First-principles data

Task: estimate the r2SCAN result for lanthanum protactinium oxide (LaPaO4) (space group P4/mmm, no. 123).
Answer: volume 14.0 Å3/atom

Task: estimate the PBE result for Heusler AlNi2Sc.
Answer: net magnetic moment μ 0.00 μB/atom

Task: estimate the PBE result for BaCsAsS4 (space group P21/m, no. 11).
Answer: volume 33.5 Å3/atom
In experiments on BaCsAsS4 (Pnma), the volume is 29.52 Å³/atom (220 K, diffraction).

Task: estimate the PBE result for NaIO4 (sodium periodate) (space group P3121, no. 152).
Answer: B0 3 GPa

Task: estimate the HSE06 result for SrWO4 (strontium tungstate) (space group I-42m, no. 121).
Answer: volume 16.5 Å3/atom

Q: What does HSEsol give for GaBeBS4 (space group P222, no. 16)?
A: The volume is 16.2 Å3/atom.

Q: What does r2SCAN give for Ti2Co4CdSn (space group R-3m)?
A: The formation energy per atom is -0.21 eV atom⁻¹.

Q: What does r2SCAN give for scandium hafnium nitride (ScHfN2) (space group R-3m, no. 166)?
A: The B0 is 244 GPa, the shear elastic modulus is 186 GPa and the Young's modulus of elasticity is 444 GPa.

Task: estimate the vdW-DF-cx result for Ca3S2Br2 (space group I4/mmm, no. 139).
Answer: mass per unit volume 3.01 g/cm3

Task: estimate the r2SCAN result for perovskite GaYO3 (non-spin-polarized).
Answer: B0 201 GPa

Q: What does r2SCAN give for neodymium mercury arsenide (NdHg6As) (space group P4/nmm, no. 129) (remark: 4f moments left out)?
A: The net magnetic moment μ is 0.00 μB/atom.

Task: estimate the PBE result for calcium nickel boride (Ca3Ni6B2) (space group R-3m, no. 166).
Answer: mass per unit volume 4.89 g/cm3, energy above the convex hull of competing phases 86 meV atom⁻¹, cohesive energy 4.50 eV atom⁻¹ and density of states at the Fermi level 0.25 per eV per atom

Task: estimate the r2SCAN+U+rVV10 result for FeSr2O3Br (space group I4mm, no. 107).
Answer: mass per unit volume 4.75 g/cm3 and energy above the convex hull of competing phases 63 meV atom⁻¹

Q: What does r2SCAN give for intermetallic NdZn2 (space group Imma, no. 74)?
A: The volume is 21.1 Å3/atom.
Measurements on it find a volume of 21.44 Å³/atom (diffraction).

Q: What does r2SCAN+rVV10 give for ThNa3Cl6F (space group P63mc, no. 186)?
A: The formation energy per atom is -2.52 eV atom⁻¹.

Q: What does r2SCAN+rVV10 give for wolframite-type manganese(II) tungstate?
A: The maximum magnetic moment on an individual atom is 4.06 μ_B and the volume magnetization μ0M is 0.00 T.
When it is measured, the ordered moment is 4.6 μB (for Mn, at a low temperature, by neutron powder diffraction, on a polycrystal).

Task: estimate the r2SCAN result for Zr3Co5B2 (space group P4/mbm).
Answer: mass per unit volume 7.84 g/cm3, cohesive energy 5.72 eV atom⁻¹ and density of states at the Fermi level 0.386 per eV per atom

Task: estimate the DD-r2SCANH with spin-orbit coupling result for thorium brannerite (ThTi2O6).
Answer: computed band gap 5.23 eV

Q: What does r2SCAN give for strontium tantalum oxide (Sr3Ta5O15) (space group P4/mmm, no. 123)?
A: The net magnetic moment μ is 0.00 μB/atom.

Q: What does PBEsol give for hafnium iron silicide (Hf2FeSi2) (space group C2/m, no. 12)?
A: The formation energy per atom is -0.87 eV atom⁻¹.

Q: What does PBEsol give for MnGeF6 (space group R-3, no. 148)?
A: The formation energy per atom is -2.40 eV atom⁻¹.

Task: estimate the r2SCAN result for Pd3Ti3SiP2 (space group P-62m, no. 189).
Answer: net magnetic moment μ 0.00 μB/atom

Q: What does r2SCAN give for intermetallic TiTc2 (space group I4/mmm, no. 139)?
A: The volume is 14.6 Å3/atom.

Task: estimate the r2SCAN+rVV10 result for orthorhombic cesium lead tribromide.
Answer: first-step mass loss due to Br release 20.7 %